Computed values

| Formula | Space group | System | Method | Result | measured |
|---|---|---|---|---|---|
| BaBeFO4P | Cc, No. 9 | - | r2SCAN0 | magnetic moment 0.0 Bohr magnetons per atom | - |
| olivine FePO4 | Pnma | - | r2SCAN+U | formation energy from the elements -2.2 eV atom⁻¹ | formation enthalpy = -299.6 kcal/mol (heterosite) |
| CdNa2Sn | P63/mmc, No. 194 | - | r2SCAN | volume 27 Å³ per atom | volume = 27.25 Å³/atom (diffraction) |
| Zr2Ir | I4/mcm | (321) surface | r2SCAN | E_vac − EF 3.6 eV | - |
| La3YO6 | Ia-3 | - | r2SCAN | formation energy from the elements -3.7 eV atom⁻¹ | - |
| Y2CoSe | Cmcm | - | r2SCAN | formation energy from the elements -1.1 eV atom⁻¹ | - |
| Bi2PtZr6 | P-62m, No. 189 | - | r2SCAN | energy liberated on incorporation of H2 1.52 eV per molecule; gravimetric H2 uptake in the first step 0.37 % | - |
| N4TaZr4 | I4/m, No. 87 | - | r2SCAN | mass density 8.58 g/cm^3; energy relative to competing phases 73 meV/atom; cohesive energy per atom 7.21 eV atom⁻¹; electronic density of states at the Fermi level N(EF) 0.28 per eV per atom | - |
| C3Nb2Zr2 | C2/m, No. 12 | - | r2SCAN | volume 14 Å³ per atom | - |
| LaMoN3 | R3c, No. 161 | - | HSE06 | calculated band gap Eg 2.1 eV | - |
| AlTe3Y (0 1 0) | Ama2, No. 40 | - | r2SCAN+rVV10 | surface energy 0.1 J m-2 | - |
| L10 MnIr | P4/mmm | - | r2SCAN | largest local moment 3.43 μ_B; μ_0M_s 0.00 T; unsigned degree of spin polarisation at EF 0.00 %; lowest energy among non-FM spin configurations, referenced to FM -183 meV per magnetic atom | - |
| δ-O3SiSr | - | - | DD-RSH-CAM with spin-orbit coupling | calculated band gap Eg 8.6 eV | - |
| GeSiSe3 | C2/m | - | optB86b-vdW | Debye sound velocity 1.99 km/s; maximum speed of sound in any direction 4.80 km/s; minimum sound velocity over all directions 1.05 km/s; polycrystalline acoustic impedance 14.6 MRayl; minimum lattice thermal conductivity at 300 K (Cahill model) 0.44 W/m-K | - |
| Ge8Mn11 | Pnma, No. 62 | - | r2SCAN | shear modulus 63 GPa; Young modulus 149 GPa | - |
| MnPt2Se6 | P-31m, No. 162 | - | r2SCAN | largest local moment 3.25 μ_B; μ_0M_s 0.00 T; lowest energy among non-FM spin configurations, referenced to FM -11 meV per magnetic atom | - |
| Ca2Cu2Si | Immm, No. 71 | - | r2SCAN | magnetic moment 0.0 Bohr magnetons per atom | - |
| Mg6MnO8Zn | P4/mmm, No. 123 | - | r2SCAN+U | formation energy from the elements -2.7 eV atom⁻¹ | - |
| Ge2LaPdRh (1 0 0) | P4/nmm, No. 129 | - | r2SCAN | E_vac − EF 4.0 eV | - |
| CsCuO | Cmcm, No. 63 | - | r2SCAN | bulk modulus B0 23 GPa | - |
| H6LiRuY (3 3 1) | F-43m, No. 216 | - | r2SCAN | surface energy 1.0 J m-2 | - |
| Ag2Au2In (1 1 2) | C2/c, No. 15 | - | r2SCAN | surface energy 0.8 J m-2 | - |
| PrCuGe2 | Cmcm | - | r2SCAN | formation energy from the elements -0.6 eV atom⁻¹ | - |
| Ga2STe2 | Imm2, No. 44 | - | HSE06 | calculated minimum direct band gap 2.43 eV | - |
| Cs2F5V | Pnma, No. 62 | - | r2SCANh | calculated minimum direct band gap 2.68 eV; mass density 4.60 g/cm^3; energy relative to competing phases 6 meV/atom | - |
| AuCoSe4 | P2/m, No. 10 | - | r2SCAN | magnetic moment 0.0 Bohr magnetons per atom | - |
| LiSe2Sn | Cm, No. 8 | - | r2SCAN+rVV10 | bulk modulus B0 24 GPa | - |
| rock-salt InP (2 1 0) | Fm-3m, No. 225 | - | r2SCAN | E_vac − EF 4.7 eV | InP (zincblende, F-43m): work function = 4.65 eV (5e+15 carriers per cm³, 300 K, n-type, photoemission) |
| V2O(PO4) | I41/amd | - | r2SCAN | shear modulus 96 GPa; Young modulus 244 GPa | - |
| Ba2Bi2O5 | P21/c | - | r2SCAN | mass density 7.56 g/cm^3; energy relative to competing phases -21 meV/atom; cohesive energy per atom 4.63 eV atom⁻¹ | - |
| AsSeSi | C2/m, No. 12 | - | AFQMC on cohesion (against r2SCAN+rVV10) | change in cohesive energy on going from DFT to auxiliary-field QMC -0.06 eV atom⁻¹ | - |
| Ag2CdGeS4 | Pmn21 | - | r2SCAN | ε_elec from r2SCAN 6.32 | - |